{"compound": "Sb3Al3PAs5", "space_group": "P3m1", "method": "DFT-PBE", "electronic density of states near the Fermi level (within about 0.4 eV) [states/eV per atom]": 0.183}
{"compound": "ZrMn2", "space_group": "Fd-3m", "method": "DFT-PBEsol", "cell volume per atom [Å³/atom]": 13.8}
{"compound": "rhombohedral PbK₄CSe", "space_group": "No. 160", "method": "PET-OMat-S+D3(BJ) (machine-learned potential)", "formation energy [eV per atom]": 0.03}
{"compound": "Ti2NbN3", "space_group": "Fmmm", "method": "DFT-PBEsol", "theoretical Eg [eV]": 0.00}
{"compound": "LaNd3Zr4O14", "space_group": "R-3m", "method": "DFT-PBEsol", "remark": "doubtful: the run may have ended in a false, metastable or unconverged electronic or spin state", "magnetic moment per atom [μB/atom]": 0.41}
{"compound": "CSiO4", "space_group": "C2221", "method": "DFT-PBE", "formation energy [eV per atom]": -1.75}
{"compound": "rhombohedral MgCdTe₂ (magnesium cadmium telluride)", "space_group": "No. 160", "method": "PET-OMAD-S (machine-learned potential)", "cell volume per atom [Å³/atom]": 33.8}
{"compound": "BiSbSe₃", "system": "two-dimensional structure, in-plane εxx = εyy = +4.8%", "method": "DFT-PBEsol", "E_vac − E_CBM [eV]": 5.68}
{"compound": "bcc titanium", "method": "PET-OMat-S (machine-learned potential)", "E − E_fcc [meV atom⁻¹]": 54.25}
{"compound": "monoclinic Ge₃Si₇", "space_group": "No. 8", "system": "biaxially strained by +2% in the (100) plane", "method": "DFT-r2SCAN", "theoretical smallest valence-to-conduction band gap at the same k-point [eV]": 1.095}
{"compound": "germanium(II) sulfide", "system": "two-dimensional structure", "method": "PBE+SOC", "remark": "doubtful: it relaxed to a cell whose proportions differ from the given one's by over 8%", "VBM depth below vacuum [eV]": 5.07}
{"compound": "cubic aluminium phosphide", "method": "DFT-PBEsol", "cell length a [Å]": 5.467, "ρ [g/cc]": 2.355, "average nearest-neighbor distance [Å]": 2.367, "minimum first-shell distance around P [Å]": 2.367, "d_max from P to its first coordination shell [Å]": 2.367, "experimental value": "a = 5.46 Å (cubic), density = 2.424 g/cm³"}
{"compound": "monoclinic Cd₃Se₃O₁₀", "space_group": "No. 4", "method": "HSE06@PBE", "theoretical smallest valence-to-conduction band gap at the same k-point [eV]": 4.946, "experimental value": "band gap = 4.39 eV (298 K, UV-vis diffuse reflectance)"}
{"compound": "InGaAl2N4", "space_group": "Pmm2", "method": "HSE06@PBE", "theoretical Eg [eV]": 2.97}
{"compound": "orthorhombic Mn₂TlO₄ (manganese thallium oxide)", "space_group": "No. 62", "method": "PBE+U", "magnetic moment per atom [μB/atom]": 1.00}
{"compound": "In2NSb", "space_group": "Cm", "system": "-1.2% uniaxial strain along [100]", "method": "DFT-PBEsol", "remark": "doubtful: the average over energy may be far from the value at the Fermi level itself, and can even change the other way", "electronic density of states near the Fermi level (within about 0.2 eV) [states/eV per atom]": 0.186}
{"compound": "aluminium arsenide", "system": "two-dimensional structure", "method": "DFT (LDA)", "E_vac − E_CBM [eV]": 3.98}
{"compound": "orthorhombic SrPbTi₂O₆ (strontium lead titanium oxide)", "space_group": "No. 44", "system": "same cell size and shape as BaSrTi₂O₆", "method": "DFT-PBE", "remark": "doubtful", "mh* (harmonic average over directions) [m₀]": 1.087}
{"compound": "trigonal YScGaN₃ (yttrium scandium gallium nitride)", "space_group": "No. 156", "system": "biaxially strained by -2.4% in the (0001) plane", "method": "DFT-PBEsol", "cell volume per atom [Å³/atom]": 11.2}
{"compound": "beta-germanium(IV) nitride", "space_group": "No. 176", "method": "DFT (LDA)", "lowest ω_opt(Γ) (< 0 if imaginary) [cm⁻¹]": 107.0}
{"compound": "hexagonal Al₂BN₃", "space_group": "No. 186", "system": "at 8 GPa", "method": "DFT-PBEsol", "mh* (harmonic average over directions) [m₀]": 0.833}
{"compound": "rhombohedral cadmium(II) chloride", "space_group": "No. 166", "method": "PBE+D3", "remark": "doubtful", "mh* (harmonic average over directions) [m₀]": 1.380}
{"compound": "trigonal Ti-Ta-Al compound TiTaAl₂", "space_group": "No. 156", "system": "biaxially strained by -1.2% in the (0001) plane", "method": "EAM (force field)", "remark": "doubtful: it relaxed to a cell whose proportions differ from the given one's by over 8%", "E(ε) − E(0) [meV atom⁻¹]": 3.052, "average in-plane stress (σxx + σyy)/2 (tensile > 0) [GPa]": -2.429}
{"compound": "alpha-lead monoxide", "space_group": "No. 129", "method": "rev-vdW-DF2", "cell volume per atom [Å³/atom]": 20.5, "experimental value": "volume = 19.84 Å³/atom (diffraction)"}